Simulation summary

At the HSE06 level, Ag4CdGe2S7 (space group Cc) shows a calculated band gap of 1.86 eV.
According to HSE06, half-Heusler SnPtTi has a volume of 19.5 Å³ per atom. In experiments on SnPtTi (F-43m), the volume is 19.48 Å³/atom (diffraction).
At the HSE06 level, Cu2Rb2Cl5 (space group Pnma, #62) shows an energy of formation of -1.32 eV per atom.
At the HSE06 level, bismuthinite (Bi2S3) (space group Pnma) shows a calculated least direct gap of 2.00 eV. When Bi2S3 (Pnma) is measured, the smallest direct gap is 1.7 eV (electrodeposited film).
According to r2SCAN+DMFT at 600 K with a fixed double counting, Cu9Mn3Nd2As7 (space group P-6, #174) (remark: 4f levels left out; 4f moments left out) has a magnetic ions' share of the states at the poorer edge of the gap by DMFT, taken as 0 if there is no gap or a wide band sets it of 0.00 % and a mean lasting moment of the Mn atoms by DMFT of 3.88 μB.
At the r2SCAN level, Mg3CaSi4O12 (space group C2, #5) shows a shear modulus of 66 GPa and a Young's modulus of 163 GPa.
At the r2SCAN level, Zn2SrO3 (space group Immm, #71) shows a volume of 12.3 Å³ per atom.
At the r2SCAN level, monoclinic Cr5Te8(11-1) (space group C2/m, #12) shows a work function of 5.14 eV.
At the r2SCAN level, Pd3MnO8(10-11) (space group R-3m, #166) shows an ionization potential of 5.78 eV.
At the r2SCAN level, MoGd2O6(110) (space group C2/c, #15) shows a surface energy of 0.89 J/m².
According to r2SCAN, Zn4Ni4Sr3 (space group I-43m, #217) has a shear modulus of 31 GPa and a Young's modulus of 80 GPa.
According to HSE06, MoLa2O6 (space group I-42m, #121) has a calculated band gap of 5.01 eV. In experiments on it, the band gap is 3.65 eV (powder, absorption edge from reflection spectrum).
At the r2SCAN level, HgNiDy4(110) (space group F-43m, #216) (NSP calculation) shows a surface energy of 1.21 J/m².
At the r2SCAN+rVV10 level, SrH2Cl4 (space group Fddd, #70) shows a shear modulus of 8 GPa and a Young's modulus of 21 GPa.
At the r2SCAN+U level, cobalt chromite spinel shows a net moment of 0.43 μB per atom. Experiment gives it a saturation moment per atom of 0.0257 μB (spinel).
According to r2SCAN+DMFT at 600 K with a fixed double counting, paramagnetic, Ti3Ir3Al2 (space group R3m) has a paramagnet's gap by DMFT of 0.0 eV, an instantaneous local moment by DMFT of 2.023 μB and a lasting local moment by DMFT of 1.40 μB.
According to optB86b-vdW, SnSe3 (space group P21/m, #11) has a net moment of 0.00 μB per atom.
According to HSE06, ordered AgGaSe1.5S0.5 (space group C2, #5) has a calculated least direct gap of 1.65 eV and a calculated band gap with spin-orbit coupling of 1.61 eV.
According to r2SCAN+U, LuMoO4 (space group C2/c) has a net moment of 0.00 μB per atom.
According to r2SCAN+U, Sc2MnNiO6 (space group R3, #146) (remark: the magnetic order is undecided) has a largest atomic moment of 2.57 μB, a magnetisation of 0.11 T and a lead of parallel spins over the best other order of -5 meV per magnetic atom.
According to r2SCAN, MnSc6Sb2 (space group P-62m, #189) has a shear modulus of 42 GPa and a Young's modulus of 105 GPa.
At the r2SCAN level, CoRe3 (space group P63/mmc, #194) shows a largest atomic moment of 0.83 μB, a magnetisation of 0.14 T, a size of the spin polarisation at Fermi level of 41 % and a lead of parallel spins over the best other order of 11 meV per magnetic atom.
According to r2SCAN, Ir2Si3(11-23) (space group R-3c, #167) (alternate slab termination) has a surface energy of 1.42 J/m².
At the r2SCAN level, AlMgH5 (space group C2221, #20) shows a mass that the first step gives off as H2 of 5.37 %.